DFT results

PET-MAD-S 1.6 (machine-learned potential) predicts that Bi2AlIn (I-42d) has a bulk elastic modulus of 41 GPa.
DFT (PBEsol) gives InScLu2O (P4/mmm) a volume per atom of 18.6 Å3/atom.
DFT (PBEsol) gives CoIrNb (P63/mmc) (ε_[11-20] = +2.4%, uniaxial) a DOS within ~0.2 eV of E_F of 0.785 states/eV per atom, an energy relative to the unstrained structure of 8.451 meV/atom and a σ_uniaxial (tensile > 0) of 8.340 GPa.
PET-OMat-S (machine-learned potential) gives Al4Ga3InEu2Ba2 (I4mm) a bulk elastic modulus of 31 GPa.
DFT (r2SCAN) gives SnSi2Ge3 (P3m1) (-0.5% (0001) biaxial strain) a volume per atom of 23.5 Å3/atom.
evGW0@PBEsol gives Al3GaSb4 (P-43m) a calculated electronic band gap of 1.09 eV.
DFT (PBEsol) gives AgCu (Pmmn) (remark: without LO-TO splitting) a maximum zone-center phonon frequency (no LO-TO splitting) of 209 cm^-1.
DSH gives HfSe2I2 (C2/m) a calculated electronic band gap of 2.61 eV.
HISS predicts that ScMgSe2 (R-3m) has a calculated electronic band gap of 0.00 eV.
PBE0 gives Zn3Mg2S4Se (I-4m2) a C33 of 90.77 GPa, a C44 of 33.80 GPa, a Poisson's ratio (Voigt–Reuss–Hill average) of 0.325, a polycrystalline longitudinal sound velocity of 5.402 km/s, a transverse wave speed c_T in a polycrystalline solid of 2.753 km/s and a Debye temperature from elastic constants of 329.7 K.
BEEF-vdW gives Cu2Sr (P6/mmm) (remark: without LO-TO splitting) a maximum zone-center phonon frequency (no LO-TO splitting) of 153 cm^-1.
mBEEF gives PbGe3Si (Imm2) (ε_[010] = +3%, uniaxial) a DOS within ~0.2 eV of E_F of 0.070 states/eV per atom.
r²SCAN+D3(BJ) predicts that Zn4CdS5 (R3m) (sheared by +1.8% between the [0001] and [11-20] axes) has a calculated direct gap E_g,dir of 2.089 eV. Experiment gives Zn4CdS5 (alloy, F-43m) a band gap of 3.25 eV (film, 190 nm, optical absorption).
DFT (r2SCAN) predicts that Li4K4SeSTe2 (I4mm) has a m_e* of 0.31 mₑ.
DFT (PBEsol) gives GaAlIn2As2Sb2 (Pm) ((001) plane strained biaxially by +3%, remaining dimensions unchanged) a calculated electronic band gap of 0.00 eV.
WC gives NbCo2B2 (Fmmm) a DOS within ~0.4 eV of E_F of 0.627 states/eV per atom.
DFT (PBEsol) predicts that PdK2H6 (Fm-3m) has a low-frequency dielectric constant of 6.0.
HISS+SOC gives Zn2Sn2SSe3 (R3m) a volume per atom of 29.0 Å3/atom.
OFR2 gives CoTiSi (P-62m) (ε_[11-20] = +1.2%, uniaxial) a volume per atom of 12.7 Å3/atom.
DFT (r2SCAN) gives TaAg2In (F-43m) a ρ of 11.53 g/cc, a mean nearest-neighbour (NN) spacing of 2.882 Å, a lattice constant a of 6.655 Å and a mean bond length between the Ta site and its 8 nearest neighbours of 2.882 Å.
optB88-vdW gives Sr2CuZnO4 (P4/mmm) a DOS within ~0.2 eV of E_F of 0.085 states/eV per atom.
MS-B86bl gives Ti2SiC (P4/mmm) (remark: doubtful: the cell and its end members may not have kept one structure) a formation energy referenced to the Fm-3m phases of TiC and TiSi of 438.6 meV/atom.
r²SCAN+rVV10 predicts that Pd2Se2IBr3 (Pm) has a d_avg (Se site to first-shell neighbours) of 2.584 Å.
DFT (PBEsol) gives TaLiN2 (I-42d) a C33 of 151.6 GPa, a C44 of 59.48 GPa, a Poisson's ratio (Voigt–Reuss–Hill average) of 0.267, a polycrystalline longitudinal sound velocity of 4.445 km/s, a transverse wave speed c_T in a polycrystalline solid of 2.505 km/s and a Debye temperature from elastic constants of 353.6 K.
HSE12s+SOC predicts that WRu3O8 (Immm) (remark: doubtful) has a calculated direct gap E_g,dir of 0.640 eV.
OFR2 predicts that AuPd4Hf (F-43m) has a volume per atom of 16.1 Å3/atom.
rev-vdW-DF2 predicts that InSc2CuN (P4/mmm) has a volume per atom of 16.0 Å3/atom.
DFT (PBEsol) predicts that Ga2ZnTe4 (P-42m) (fixed ZnAl2Te4 cell) has a softest optical mode frequency at q = 0 (negative if unstable) of 53.19 cm^-1.
HSE06+D3 gives Rn (P63/mmc) (at a pressure of 3 GPa) a calculated direct gap E_g,dir of 5.731 eV.
DFT (r2SCAN) gives Hf3N4 (C2/m) a calculated direct gap E_g,dir of 1.363 eV. In the lab, Hf3N4 (I-43d) shows a band gap of 1.8 eV (at an unstated temperature, by x-ray absorption and emission).
DFT (r2SCAN) predicts that CoYBN (P4/nmm) has a lattice constant a of 3.464 Å, a lattice parameter c of 7.460 Å, a ρ of 6.404 g/cc and a mean nearest-neighbour (NN) spacing of 1.864 Å.
PET-OMat-S (machine-learned potential) gives PbHf2SiO8 (Cmm2) a bulk elastic modulus of 193 GPa.